Within DFT-HSE06, Ti2CSi (space group P63/mmc) is found to have a theoretical band gap of 0.00 eV.

MgCN2 (space group R-3m, no. 166) was studied in QSGW, where its theoretical band gap equals 7.15 eV.

KLaS2 (space group R-3m, no. 166) was studied in PBEsol+SOC, where its theoretical band gap equals 2.50 eV. Experiment gives KLaS2 (R-3m) a band gap of 3.82 eV (doped, band edge in photoluminescence excitation).

Ti2Al (space group I4/mcm, no. 140) was studied in DFT-HSE06, where its theoretical band gap equals 0.00 eV.